First-principles data

crystal  symmetry  system  theory  remark  result  observed
Sr2Ag  I4/mmm  on the lattice of Ba2Ag  DFT (r2SCAN)  -  (ρλ)_c 16.48 10⁻¹⁶ Ω m²  -
Ag4SnSb  P4/mmm  +1.5% biaxial strain in the (110) plane, other dimensions held  DFT (r2SCAN)  -  mean NN distance 2.879 Å; minimum first-shell coordination distance d_min of Sn 2.871 Å; maximum distance from Sn to its first-shell neighbors 3.074 Å  -
MoSTe  C2/m  -  r2SCAN+rVV10  -  V/N 21.8 A^3/atom  -
Ti2HfN3  Immm  -  DFT-PBEsol  -  electron-phonon resistivity at 300 K 18.5 μΩ cm  -
RbBrCl2  R-3m  -  DFT (r2SCAN)  -  calculated direct band gap 2.847 eV  -
Cu2La2Sb2N  I4/mmm  -  PET-OMAD-S (machine-learned potential)  -  formation energy -0.60 eV atom⁻¹  -
Tl3BO3  P63/m  -  MACE-MPA-0+D3(BJ) (machine-learned potential)  -  V/N 20.7 A^3/atom  volume 20.09 Å³/atom (diffraction)
LiTaSe2  P-6m2  -  hybrid DFT (HSE06)  -  conduction-band effective mass 0.53 m_e  -
Y3SbS2  Immm  -  r2SCAN+D3(BJ)  -  formation energy -2.01 eV atom⁻¹  -
ordered HgSe0.8Te0.2  R3m  -2.4% uniaxial strain along [0001]  DFT (r2SCAN)  -  cell parameter a 4.461 Å; c-axis lattice parameter 52.95 Å; ρ 7.895 g/cm3; mean NN distance 2.681 Å; minimum first-shell coordination distance d_min of Se 2.649 Å; maximum distance from Se to its first-shell neighbors 2.695 Å  -
pyrochlore Lu2V2O7  -  -  PBEsol+DMFT  -  largest long-lived d-shell local moment in the paramagnetic state 0.986 Bohr magnetons; highest instantaneous on-site magnetic moment of the d electrons 1.523 Bohr magnetons  -
LaPt2CuSi2  P-3m1  on the lattice of LaPt2PdSi2  r2SCAN+SOC  -  mean density of states in a window of roughly ±0.2 eV centred on E_F 0.488 states/eV per atom  -
CdGa2PbAs4  I-42m  -  MACE-MPA-0 (machine-learned potential)  -  V/N 27.3 A^3/atom  -
AlB2-type scandium diboride  P6/mmm  -1.5% uniaxial strain along [0001]  DFT (r2SCAN)  -  mean density of states in a window of roughly ±0.2 eV centred on E_F 0.272 states/eV per atom; mean magnitude of the group velocity on the Fermi surface 6.365 10⁵ m/s; E(ε) − E(0) 2.773 meV per atom; σ (uniaxial, tension positive) -6.004 GPa  -
TaNbFe  Imma  -  HISS  -  lowest zone-center optical phonon frequency (negative if imaginary) -53.71 cm^-1  -
ScHfO  P4/nmm  -  DFT (r2SCAN)  -  formation energy -2.07 eV atom⁻¹  -
NaAuF6  R-3  -  DFT-PBEsol  without LO-TO splitting  ω_max(Γ) 618 cm^-1  -
NaLi2LaP2  P-3m1  -  DFT-PBEsol  without LO-TO splitting  ω_max(Γ) 405 cm^-1  -
ordered Ba0.8Ca0.2S  R-3m  -  DFT-PBEsol  -  K_0 49 GPa  -
Ti6N  P-31m  -  DFT-PBEsol  -  V/N 15.0 A^3/atom  -
BaEu4La  P4/mmm  -  hybrid DFT (HSE06)  -  K_0 12 GPa  -
Sn3Pb3C4Ge2  Cm  -  BEEF-vdW  -  formation energy 0.90 eV atom⁻¹  -
Rb2Cu2SSe  Amm2  -  DFT (r2SCAN)  doubtful  harmonic mean of the directional hole effective masses 0.630 m_e  -
rock-salt BaTe  Fm-3m  -  PET-OMAD-S (machine-learned potential)  -  V/N 41.9 A^3/atom  volume 42.62 Å³/atom (diffraction)
ZrTiTe4  P2/m  +3.6% shear strain between [010] and [100]  HSEsol  doubtful  mean density of states in a window of roughly ±0.2 eV centred on E_F 0.231 states/eV per atom  -
ordered Sc0.5In0.5N  R-3m  -  PET-MAD-S 1.6 (machine-learned potential)  -  K_0 193 GPa  -
MgCd2S3  P-3m1  -  DFT (r2SCAN)  -  lowest zone-center optical phonon frequency (negative if imaginary) 78.41 cm^-1; orientation-averaged phonon thermal conductivity at 300 K 2.214 W/(m K); 300 K lattice thermal conductivity (LTC) transverse to the c axis 2.275 W/(m K); c-axis lattice thermal conductivity at 300 K 2.092 W/(m K); average κ_L at 300 K (isotopically pure) 2.225 W/(m K)  -
TiPtAg  P4/nmm  -  N12  -  V/N 16.0 A^3/atom  -
AgSc2BiSe2  I-4m2  -  DFT-PBEsol  doubtful  one-third of the trace of the high-frequency dielectric tensor 8.823; long-wavelength index of refraction (isotropic average) 2.970  -
SrIr2O6  P-31m  -  hybrid DFT (HSE06)  doubtful: it includes the strain energy of another functional's geometry  formation energy -1.20 eV atom⁻¹  -
BaNiRuGe2  F222  -  r2SCAN+rVV10  -  calculated band gap 0.00 eV  -
Zr2InZn6  P6/mmm  -  DFT (r2SCAN)  -  mean density of states in a window of roughly ±0.2 eV centred on E_F 0.425 states/eV per atom  -